First-principles data

Calculations on GdRu2Si2 (space group I4/mmm, #139) with DFT (PBEsol) yield an a-axis length of 4.145 Å, a lattice parameter c of 9.559 Å, a mass per unit volume of 8.402 g/cc and an average nearest-neighbor distance of 2.521 Å. Experiment gives it a = 4.165, c = 9.613 Å (tetragonal ThCr2Si2-type, 300 K, neutron powder diffraction).

With PBE+D3(BJ), we obtain for WMo3SeTe7 (space group Pm, #6) an a-axis length of 6.238 Å, a b lattice parameter of 3.447 Å, a lattice parameter c of 13.31 Å, a mass per unit volume of 8.387 g/cc, an average nearest-neighbor distance of 2.708 Å and a β (conventional cell) of 92.54 deg.